BaNd2NiO5 [Immm, No. 71]; r2SCAN+U; volume per atom 15 A^3/atom [experimental value: volume 14.70 Å³/atom (diffraction)]
Mn2NpSi2 [I4/mmm, No. 139]; DFT (r2SCAN); volume per atom 17 A^3/atom
F13NaSb4 [P1, No. 1]; r2SCAN+D3; volume per atom 16 A^3/atom
EuF6Si [R-3m, No. 166]; r2SCAN+rVV10; volume per atom 11 A^3/atom
Al7C3N3 [P63mc, No. 186]; DFT (r2SCAN); volume per atom 11 A^3/atom [experimental value: volume 10.99 Å³/atom (diffraction)]
F6HfTl2 [P-3m1, No. 164]; DFT (r2SCAN); volume per atom 17 A^3/atom
Al2BaO4 [Ima2, No. 46]; DFT (r2SCAN); volume per atom 15 A^3/atom [experimental value: Al2BaO4 (P6322): volume 14.82 Å³/atom (diffraction)]
Nd2Mn2CuGe4 [C222]; DFT (r2SCAN); volume per atom 20 A^3/atom
ErPt2Sn [P63/mmc, No. 194]; DFT (r2SCAN); volume per atom 20 A^3/atom [experimental value: volume 19.58 Å³/atom (diffraction)]
Cs6FeMo2O10 [P-1, No. 2]; r2SCAN+U; volume per atom 27 A^3/atom
NbTi [P21/m, No. 11]; DFT (r2SCAN); volume per atom 18 A^3/atom
LiCoPO4 [Pnma]; r2SCAN+U; volume per atom 10 A^3/atom [experimental value: volume 10.15 Å³/atom (243 K, diffraction)]
In2MgS4 [Fd-3m, No. 227]; r2SCAN+rVV10; volume per atom 22 A^3/atom [experimental value: volume 21.80 Å³/atom (diffraction)]
CoNi6Pd [P4/mmm, No. 123]; DFT (r2SCAN); volume per atom 11 A^3/atom
B4O11Sc2Sr2 [P-1, No. 2]; DFT (PBE); volume per atom 12 A^3/atom [experimental value: volume 11.60 Å³/atom (diffraction)]
Cu3Ir3Pt2 [P-6m2, No. 187]; DFT (r2SCAN); volume per atom 14 A^3/atom